formula	symmetry	case	functional	calculated energy gap [eV]	measured
W2ThLaB8	Amm2	-	r²SCAN	0.0	-
In8N5As3	Pm	-	GGA-PBE	0.0	-
Cu3AsS4	Pmn21	+0.8% biaxial strain in the (001) plane	PBEsol0	1.7	unstrained Cu3AsS4 (Pmn21): band gap 1.24 eV
Ga2In4P3As3	Cm	-	DFT-LDA	0.2	-